AM05+U run on tetragonal AuCuIn2Te4 in I-4 finished: calculated band gap = 0.00 eV
HSE06 run on hexagonal cadmium sulfide, biaxially strained by +4.5% in the (0001) plane finished: calculated band gap = 2.01 eV; vs experiment: unstrained CdS (wurtzite, P63mc): band gap 2.5 eV
HSE06 run on Ga4AlP2As3 in R3m, +3% biaxial strain in the (0001) plane finished: calculated band gap = 1.38 eV
HSE06 run on tetragonal YNb2Al4 in I4/mmm finished: calculated band gap = 0.00 eV
evGW@r2SCAN run on triclinic bismuth disulfide in P-1 finished: calculated band gap = 1.91 eV; vs experiment: BiS2 (C2/m): optical gap 1.1 eV (at an unstated temperature, by UV-Vis-NIR spectroscopy)
HSE06 run on MgNi2Si2 in I4/mmm finished: calculated band gap = 0.00 eV
LDA (VWN) run on tetragonal TiV2Sb in P4_2/mmc finished: calculated band gap = 0.00 eV
HSE06 run on Ga4SiO4 in I-4 finished: calculated band gap = 2.18 eV
HSE06 run on cubic Sr3GeO in Pm-3m, using the Ca3GeO cell parameters finished: calculated band gap = 0.00 eV
HSE12s run on trigonal SrLaAu2P2 in P-3m1, uniaxially strained by -1.2% along [11-20] finished: calculated band gap = 0.00 eV
LAK run on ScAuO2 in P63/mmc, +0.5% biaxial strain in the (0001) plane finished: calculated band gap = 2.50 eV
HSE06 run on SnPbSeTe in Pmc21 finished: calculated band gap = 0.71 eV
PBEsol run on Ti3RuPt2Fe3Al3 in Imm2 finished: calculated band gap = 0.00 eV
PBEsol run on cubic ScAuZnAl in F-43m finished: calculated band gap = 0.00 eV
optB88-vdW run on WO2 in C2/c finished: calculated band gap = 0.00 eV
DD-r2SCANH+SOC run on trigonal AlSnTe3 in P-31m finished: calculated band gap = 1.14 eV
HSE06 run on tetragonal Ba4GeS5 in I4, at 2 gigapascals finished: calculated band gap = 2.86 eV
rMGGAC run on rhombohedral SrPbTe2 in R-3m, using the SrCaTe2 cell parameters finished: calculated band gap = 2.34 eV
M06-SX run on CdZn2S2Se in R3m finished: calculated band gap = 1.84 eV
HSE06 run on trigonal Pb2CdSe2Te in P-3m1 finished: calculated band gap = 0.94 eV
LDA run on Pt2Mo-type MoNi2, biaxially strained by -3% in the (001) plane finished: calculated band gap = 0.00 eV
HSE06 run on cubic Bi3GaO in Pm-3m finished: calculated band gap = 0.00 eV
LDA run on tetragonal ZrIn2Ga in I4/mmm, at 0.5 gigapascals finished: calculated band gap = 0.00 eV
PBEsol run on silicon-III, ε_biax = -2.4% in the (001) plane, all other strains zero finished: calculated band gap = 0.00 eV; vs experiment: unstrained Si (Ia-3): band gap 0.03 eV (far-infrared transmission)